HISS predicts that InSH in P-6m2 (at the lattice parameters of LaSH) has a N(E) within ~0.2 eV of E_F of 0.311 states/eV per atom and a Fermi velocity averaged over the Fermi surface of 5.125 10⁵ m/s.

OFR2 predicts that germanium(II) sulfide (GeS) in P3m1 (+1% (0001) biaxial strain) has a calculated electronic band gap of 0.59 eV. Measurements on unstrained GeS (phase not stated) find a band gap of 1.65 eV (indirect, bulk).

DFT (PBEsol) gives stannic sulfide (SnS2) in Fd-3m (uniaxial strain ε = -1.2% along [001]) a ΔE vs. the undeformed cell of 0.510 meV atom⁻¹ and a uniaxial stress (tension positive) of -0.582 GPa.

DFT (PBEsol) gives CoAuAg2 in R3m (at the lattice parameters of PtAuAg2) a magnetization M of 0.44 μ_B/atom.

optPBE-vdW gives W2O2Cl3F3 in Pm (remark: doubtful: the cell and its end members may not have kept one structure) a formation energy referenced to the Cmcm phases of WOF3 and WOCl3 of -45.97 meV atom⁻¹.

hybrid DFT (HSE06) predicts that W2InGaO8 in Imm2 (P = 3 GPa) has a mean atomic volume of 11.1 Å^3/atom.

DFT (PBEsol) gives CaZn7S5Se3 in P3m1 a mean clamped-ion dielectric constant of 6.272 and a directionally averaged long-wavelength refractive index of 2.504.

OFR2 predicts that ZrTiV2S8 in C2/m has a magnetization M of 0.17 μ_B/atom.

hybrid DFT (HSE06) predicts that palladinite (palladous oxide) (uniaxial strain ε = +2% along [001]) has a calculated direct gap E_g,dir of 0.874 eV, a ΔE vs. the undeformed cell of 4.014 meV atom⁻¹ and a uniaxial stress (tension positive) of 5.088 GPa. Experiment gives unstrained PdO (P42/mmc) a band gap of 1.0 eV.

DFT-LDA predicts that RbNaS in F-43m has a mean atomic volume of 29.7 Å^3/atom. Experiment gives RbNaS (P4/nmm) a volume of 27.78 Å³/atom (diffraction).

hybrid DFT (HSE06) predicts that SrCu2SiAs in I4mm has a mean atomic volume of 18.1 Å^3/atom.

MACE-MPA-0+D3(BJ) (machine-learned potential) predicts that KSbO2 in C2/c (remark: doubtful: it relaxed to a cell whose proportions differ from the given one's by over 8%) has a mean atomic volume of 18.3 Å^3/atom.